First-principles data

anti-NiAs-type NbN, at 5 GPa
functional: PET-OMAD-S (machine-learned potential)
second-order elastic constant C44: 200.6 GPa
Hill-averaged Poisson ratio: 0.261
polycrystalline longitudinal sound velocity: 8.016 km/s
v_t (polycrystal): 4.558 km/s
θ_D from elastic constants: 693.8 K
measured: NbN (hexagonal epsilon-NbN, P63/mmc) at ambient pressure: Poisson's ratio 0.272 (ceramic, 300 K, ultrasonic interferometry), longitudinal speed of sound 8.77 km/s (ceramic, 300 K, ultrasonic interferometry), transverse speed of sound 4.91 km/s (ceramic, 300 K, ultrasonic interferometry); NbN (phase not stated) at ambient pressure: Debye temperature 309 K

Al4AsBi3 (space group R3m)
functional: SevenNet-l3i5 (machine-learned potential)
second-order elastic constant C44: 12.03 GPa
Hill-averaged Poisson ratio: 0.368
polycrystalline longitudinal sound velocity: 3.229 km/s
v_t (polycrystal): 1.476 km/s
θ_D from elastic constants: 157.7 K

tetragonal LiMg₂AlSe₄ (space group I4̄)
functional: PET-MAD-S 1.6 (machine-learned potential)
second-order elastic constant C44: 26.27 GPa
Hill-averaged Poisson ratio: 0.308
polycrystalline longitudinal sound velocity: 4.572 km/s
v_t (polycrystal): 2.409 km/s
θ_D from elastic constants: 275.6 K

Ti6BSb2 (space group P-62m)
functional: MACE-MPA-0 (machine-learned potential)
second-order elastic constant C44: 87.06 GPa
Hill-averaged Poisson ratio: 0.309
polycrystalline longitudinal sound velocity: 6.163 km/s
v_t (polycrystal): 3.237 km/s
θ_D from elastic constants: 422.0 K

cubic HfPtSi (space group F4̄3m)
functional: LDA
second-order elastic constant C44: 88.99 GPa
Hill-averaged Poisson ratio: 0.325
polycrystalline longitudinal sound velocity: 4.768 km/s
v_t (polycrystal): 2.429 km/s
θ_D from elastic constants: 309.2 K

Ga4PAs2Sb (space group R3m)
functional: PBEsol
second-order elastic constant C44: 34.78 GPa
Hill-averaged Poisson ratio: 0.263
Vickers hardness H_V from an empirical formula: 5.616 GPa
polycrystalline longitudinal sound velocity: 4.737 km/s
v_t (polycrystal): 2.688 km/s
θ_D from elastic constants: 310.9 K

cubic HfMnCoRh (space group F4̄3m)
functional: HSE06
second-order elastic constant C44: 93.38 GPa
maximum site-projected spin moment: 4.141 μB
Hill-averaged Poisson ratio: 0.316
polycrystalline longitudinal sound velocity: 4.744 km/s
v_t (polycrystal): 2.462 km/s
θ_D from elastic constants: 330.5 K

ReRhCoSi (space group F-43m)
functional: HSE06
second-order elastic constant C44: 90.89 GPa
maximum site-projected spin moment: 2.046 μB
Hill-averaged Poisson ratio: 0.372
polycrystalline longitudinal sound velocity: 5.250 km/s
v_t (polycrystal): 2.371 km/s
θ_D from elastic constants: 334.9 K